First-principles data

In3Sc2YN6 (Cm, monoclinic), neutral Y antisite on the Sc site (Y_{Sc}) (site 1 of 2), simulation box of 24 atoms; PBEsol; calculated widest band gap in the vicinity of the Fermi level 1.442 eV; calculated E_gap (HOMO-LUMO) 1.442 eV
Sn2S3Se (P3m1), As substituting for S (site 3 of 3), 1 in 12; r2SCAN+rVV10; calculated widest band gap in the vicinity of the Fermi level 0.363 eV; calculated E_gap (HOMO-LUMO) 0.000 eV
α-titanium nitride iodide (Pmmn, No. 59), neutral I antisite on the Ti site, 24-atom cell; vdW-DF-C09; calculated widest band gap in the vicinity of the Fermi level 0.288 eV; calculated E_gap (HOMO-LUMO) 0.000 eV
2H-MoS2, at a (0001) biaxial strain of +0.75%; optB86b-vdW; calculated widest band gap in the vicinity of the Fermi level 0.748 eV; calculated E_gap (HOMO-LUMO) 0.748 eV
Al2GaIn2P5 (Cm, monoclinic); HSE06@PBE; calculated widest band gap in the vicinity of the Fermi level 1.939 eV; calculated E_gap (HOMO-LUMO) 1.939 eV
CaFCl (P63/mmc, hexagonal); r2SCAN+D3(BJ)-ATM; calculated widest band gap in the vicinity of the Fermi level 6.230 eV; calculated E_gap (HOMO-LUMO) 6.230 eV
La3YO6 (P3m1), neutral O vacancy (site 4 of 6), 30-atom cell; HSE06@PBE; calculated widest band gap in the vicinity of the Fermi level 3.818 eV; calculated E_gap (HOMO-LUMO) 1.571 eV
SnGe3SSe3 (Pm), As substituting for Se (next to 2 Ge and 1 Sn), 1 in 12; rVV10; calculated widest band gap in the vicinity of the Fermi level 0.419 eV; calculated E_gap (HOMO-LUMO) 0.000 eV
ordered Sn0.75Ge0.25O2 (Cmmm, orthorhombic); PBEsol; calculated widest band gap in the vicinity of the Fermi level 0.885 eV; calculated E_gap (HOMO-LUMO) 0.885 eV
ordered MgS0.75Te0.25 (P3m1, trigonal), Cl at the S position (Cl_{S}) (site 3 of 3), doped with 8.33% chlorine; PBEsol; calculated widest band gap in the vicinity of the Fermi level 1.181 eV; calculated E_gap (HOMO-LUMO) 0.000 eV
SbNiO3 (R3, rhombohedral); HSE06; calculated widest band gap in the vicinity of the Fermi level 2.893 eV; calculated E_gap (HOMO-LUMO) 2.893 eV; highest spin moment of any atom 1.703 μ_B
BiAgS2 (R-3m, rhombohedral), neutral Bi antisite on the Ag site (Bi_{Ag}), simulation box of 28 atoms; PBE+D3(BJ); calculated widest band gap in the vicinity of the Fermi level 0.626 eV; calculated E_gap (HOMO-LUMO) 0.000 eV; vs experimental value: undoped BiAgS2 (alloy, Fm-3m): band gap = 0.98 eV (295 K, UV-Vis-NIR absorption)
Zn2SSe (P-4m2), neutral Se-on-S antisite, under +3% of biaxial strain in the (001) plane, 32-atom cell; SCAN; calculated widest band gap in the vicinity of the Fermi level 1.748 eV; calculated E_gap (HOMO-LUMO) 1.748 eV
chalcopyrite MgSiN2 (I-42d, tetragonal); r2SCAN; calculated widest band gap in the vicinity of the Fermi level 4.040 eV; calculated E_gap (HOMO-LUMO) 4.040 eV; vs experimental value: MgSiN2 (wurtzite-type superstructure, orthorhombic, Pna21): band gap = 5.6 eV (powder, X-ray absorption and emission spectroscopy)
ordered Mg0.4Zn0.6O (R3m, rhombohedral), neutral vacant Mg site (Va_{Mg}) (site 1 of 2), simulation box of 30 atoms; PBE (remark: doubtful: the moment doesn't fit the electron count, so bands are partly filled on this k-mesh); calculated widest band gap in the vicinity of the Fermi level 1.290 eV; calculated E_gap (HOMO-LUMO) 0.000 eV; vs experimental value: Mg0.4Zn0.6O (alloy, wurtzite, P63mc): optical gap = 4.35 eV (film, 298 K, approximate, excitonic absorption edge, barrier layers, optical transmittance)
TiMgO3, neutral Ti antisite on the Mg site (Ti_{Mg}) in a sheet, simulation box of 30 atoms; HSE06; calculated widest band gap in the vicinity of the Fermi level 2.263 eV; calculated E_gap (HOMO-LUMO) 0.170 eV; net μ_spin per cell 2 μ_B; highest spin moment of any atom 0.879 μ_B